According to PET-OMAD-S+D3(BJ) (machine-learned potential), MgLa2SnO6 in #148 has a volume of 12.8 Å³/atom.

According to DFT-PBEsol, In2GaAlN4 in #82 has a hole mass (harmonic mean over directions) of 0.325 m_e.

According to DFT-PBEsol, RbVCl6 in #12 has a lattice constant a of 9.776 Å, a lattice constant c of 8.091 Å, a density of 2.570 g/cm³, a mean distance to the nearest neighbour of 2.395 Å and a β of the conventional cell of 125.1 °.

According to hybrid DFT (HSE06), Ta2Nb2Co in I4/mmm has a volume of 16.3 Å³/atom.

According to PBEsol+DMFT, VSnS2Se2 in #164 ((0001) in-plane biaxial strain of +1%) has a largest lasting moment of a d shell in the paramagnet of 1.017 μB, a largest instantaneous moment of a d shell of 2.005 μB and a mass enhancement of the quasiparticles of 1.995.

According to DFT-PBEsol, Cs2CaCd2S4 in #12 (under uniaxial strain of -2.4% in the [100] direction) has a volume of 27.6 Å³/atom.

According to SCAN+rVV10, SrBi2O6 in P-31m (+4.5% biaxial strain in the (10-10) plane) has a volume of 16.8 Å³/atom. Measurements on unstrained SrBi2O6 (P-31m) find a volume of 15.77 Å³/atom (diffraction).

According to DFT-PBEsol, Na2TlBiBr6 in R3 has a static dielectric constant of 11.5.

At the MACE-MPA-0 (machine-learned potential) level, SrAu2Ge2 in #139 shows a formation energy of -0.44 eV/atom.

At the PET-OMat-S+D3(BJ) (machine-learned potential) level, BeO in P63/m (at 3 GPa) shows a mean lattice thermal conductivity at 300 K of 99.12 W/(m K), a lattice thermal conductivity across the c axis at 300 K of 64.71 W/(m K), a lattice thermal conductivity along the c axis at 300 K of 167.9 W/(m K) and a mean lattice thermal conductivity at 300 K with a single isotope of each element of 99.47 W/(m K). Experiment gives BeO (P63mc) at ambient pressure a thermal conductivity of 210 W/(m K) (300 K). Experiment gives BeO (alpha, P63mc) at ambient pressure a thermal conductivity of 2.72 W/(cm K), or 272 W/(m K) (300 K). Experiment gives BeO (bromellite, P63mc) at ambient pressure a thermal conductivity of 370 W/(m K) (in the basal plane).

According to vdW-DF-cx, InBiCl6 in #149 has a bulk modulus of 11 GPa.

At the DFT (r2SCAN) level, Hg4Zn3Se2Te5 in #160 ((11-20) in-plane biaxial strain of +1.6%) shows a volume of 31.3 Å³/atom.

According to MACE-MPA-0 (machine-learned potential), PtCo2Al in I-4m2 has a formation energy of -0.39 eV/atom.

According to hybrid DFT (HSE06), NaLiSn2Br6 in R3 has a volume of 33.3 Å³/atom.

At the DFT (r2SCAN) level, TaW3Ni2 in #42 shows a volume of 14.3 Å³/atom.

At the PET-OMat-S (machine-learned potential) level, ThSi2-type YSi2 in #141 (under uniaxial strain of +3% in the [100] direction) shows a volume of 19.4 Å³/atom. Experiment gives unstrained YSi2 (P6/mmm) a volume of 17.53 Å³/atom (diffraction).

At the DFT-PBEsol level, Tl2HgSiSe4 in #121 (remark: doubtful: the gap is so narrow that the bands may be crossed or inverted) shows a computed smallest direct gap of 0.041 eV.

At the DFT-PBEsol level, Li2Ta2SeS3 in #156 (under uniaxial strain of +0.75% in the [1-100] direction) shows a volume of 15.9 Å³/atom.

According to DFT (r2SCAN), RbBrF2 in #166 ((0001) in-plane biaxial strain of -1.5%) (remark: without LO-TO splitting) has a highest zone-center phonon of 458 cm-1.

According to DFT (LDA), Mg2Pb3S4Se in #160 has an electron effective mass of 0.54 m_e.

According to DFT-PBEsol, BaEu3Zn2 in #99 (remark: without LO-TO splitting) has a highest zone-center phonon of 125 cm-1.

At the DFT (r2SCAN) level, In4GaP3Sb2 in R3m (at 8 GPa) shows a lowest optical phonon at the zone centre (negative if imaginary) of 20.61 cm⁻¹.

At the PET-OMat-S (machine-learned potential) level, LuZr3Al8 in P3m1 (remark: without LO-TO splitting) shows a highest zone-center phonon of 457 cm-1.

At the r²SCAN+D3(BJ) level, Hf3SSe3Te2 in #156 shows a volume of 26.5 Å³/atom.